Computed values

Task: estimate the GGA-PBEsol result for trigonal CoPt₃Al₆ (P3m1).
Answer: lattice constant a 4.139 Å, lattice constant c 10.27 Å, density 8.785 g/cm³ and mean distance to the nearest neighbour 2.483 Å

Q: What does GGA-PBE give for rhombohedral CdSnAs₂ (R3m) (using the CdSnP₂ cell parameters)?
A: The density of states within about 0.2 eV of the Fermi level is 0.145 states/eV per atom.

Q: What does PET-OMAD-S (machine-learned potential) give for trigonal Al₃PAs₂ (P3m1)?
A: The bulk modulus is 72 GPa.

Task: estimate the GGA-PBEsol result for GaP (R-3m) (+2% biaxial strain in the (11-20) plane).
Answer: lattice constant c 19.45 Å, density 4.016 g/cm³, mean distance to the nearest neighbour 2.306 Å, shortest distance from P to its first shell of neighbours 2.228 Å, longest distance from P to its first shell of neighbours 2.406 Å and strain normal to the (11-20) plane -0.890 %
As measured, unstrained GaP (zincblende, F-43m) has a density of 4.13 g/cm³ (300 K).

Task: estimate the Tersoff (force field) result for trigonal ordered Si₀.₅Ge₀.₅ (P3m1) (biaxial ε∥ = -0.8%, (0001) plane).
Answer: lowest optical phonon at the zone centre (negative if imaginary) 79.82 cm⁻¹

Task: estimate the PW91 result for trigonal Sc₂AlN₃ (P3̄m1).
Answer: bulk modulus 205 GPa

Q: What does GFN1-xTB (tight binding) give for tetragonal SnPbSi₁₄ (P4̄2m)?
A: The volume is 23.5 Å³/atom.

Task: estimate the GGA-PBE result for SnSb (P-6m2) (on the lattice of PbSb).
Answer: density of states within about 0.2 eV of the Fermi level 0.606 states/eV per atom

Task: estimate the HSE06@PBE result for orthorhombic Y₂TaNbO₈ (Pnc2).
Answer: theoretical smallest direct gap 5.110 eV

Q: What does PET-OMat-S (machine-learned potential) give for monoclinic ZrTi₃Si₃Ge (Pm) (biaxially strained by -4.5% in the (001) plane, cell otherwise fixed)?
A: The energy relative to the unstrained cell is 75.74 meV/atom and the mean in-plane stress, positive in tension is -18.63 GPa.

Q: What does TPSS give for face-centered cubic Pt?
A: The density of states within about 0.2 eV of the Fermi level is 1.817 states/eV per atom and the mean Fermi velocity is 4.153 10⁵ m/s.

Q: What does PW91 give for rhombohedral RuNi (R3̄m) (biaxial ε∥ = +1.6%, (0001) plane)?
A: The volume is 12.8 Å³/atom.

Task: estimate the PET-OMat-S+D3(BJ) (machine-learned potential) result for cubic Bi₂Ru₂O₇ (Fd3̄m) (biaxial ε∥ = +1%, (001) plane).
Answer: volume 12.6 Å³/atom

Task: estimate the MACE-MPA-0 (machine-learned potential) result for rhombohedral Nb₄ZrN₅ (R3̄m).
Answer: lowest optical phonon at the zone centre (negative if imaginary) -41.63 cm⁻¹

Q: What does r2SCAN+D3(BJ) give for monoclinic TiSiO₄ (P2) (under uniaxial strain of -1.5% in the [001] direction)?
A: The energy relative to the unstrained cell is 0.529 meV/atom and the uniaxial stress, positive in tension is -0.744 GPa.

Q: What does HSE06@PBE give for hexagonal SnO₂ (P6₂22)?
A: The theoretical band gap is 3.69 eV.
In the lab, SnO2 (phase not stated) shows a band gap of 3.6 eV (macroscopic bulk).

Q: What does PBE+U give for CsTl2FeF5 (P4/mbm)?
A: The volume is 21.5 Å³/atom.

Q: What does SevenNet-0+D3(BJ) (machine-learned potential) give for Ga2TeSe (R3m) (+1% biaxial strain in the (0001) plane)?
A: The lowest optical phonon at the zone centre (negative if imaginary) is 34.19 cm⁻¹.

Task: estimate the PBEsol+D3(BJ) result for an ultrathin sheet of SnPbBi₄Te₈ (remark: doubtful).
Answer: ionization energy 5.27 eV

Task: estimate the r2SCAN+D3(BJ) result for trigonal HfTi₄S₃Se₇ (P3m1) (biaxial ε∥ = +1.2%, (0001) plane) (remark: doubtful).
Answer: density of states within about 0.4 eV of the Fermi level 0.181 states/eV per atom

Task: estimate the GGA-PBEsol result for hexagonal Ba₃SnTa₂O₉ (P6₃/mmc).
Answer: theoretical band gap 2.08 eV

Task: estimate the LDA (VWN) result for cubic Zr₄C₃N (Pm3̄m).
Answer: density of states within about 0.2 eV of the Fermi level 0.206 states/eV per atom

Task: estimate the DFT-LDA result for tetragonal BaMnSb₂ (I4/mmm) (biaxial ε∥ = +2%, (001) plane).
Answer: theoretical band gap 0.00 eV

Task: estimate the GGA-PBEsol result for tetragonal ordered PbS₀.₅Se₀.₅ (P4̄m2).
Answer: theoretical band gap 0.28 eV
Experimentally, PbS0.5Se0.5 (alloy, Fm-3m) has a band gap of 0.33 eV (300 K).

Q: What does vdW-DF-C09 give for monoclinic SnGeBi₄Te₈ (C2/m)?
A: The formation energy is -0.24 eV/atom.

Task: estimate the optB86b-vdW result for HfZr2Ti2N5 (R3m).
Answer: density of states within about 0.2 eV of the Fermi level 0.365 states/eV per atom

Q: What does GGA-PBEsol give for cubic BaSrNiWO₆ (F4̄3m) (under uniaxial strain of +0.8% in the [001] direction)?
A: The volume is 12.5 Å³/atom.

Task: estimate the r2SCAN meta-GGA result for a sheet of HfSe2 (on the lattice of TiSe2).
Answer: electron affinity 5.08 eV

Task: estimate the optB86b-vdW result for SnMg (Fm-3m).
Answer: density of states within about 0.2 eV of the Fermi level 0.618 states/eV per atom and mean Fermi velocity 9.667 10⁵ m/s

Q: What does GGA-PBEsol give for manganite (HMnO₂) (at a pressure of 16 GPa)?
A: The largest spin moment on one atom is 3.229 μB.

Task: estimate the GGA-PBEsol result for α-BaSnP₂O₈.
Answer: shortest distance from Sn to its first shell of neighbours 2.011 Å and longest distance from Sn to its first shell of neighbours 2.060 Å

Q: What does PET-MAD-S 1.6 (machine-learned potential) give for trigonal ordered In₀.₅Ga₀.₅As (P3m1) (biaxial ε∥ = +0.75%, (112̄0) plane) (remark: without LO-TO splitting)?
A: The highest zone-center phonon frequency is 238 cm-1.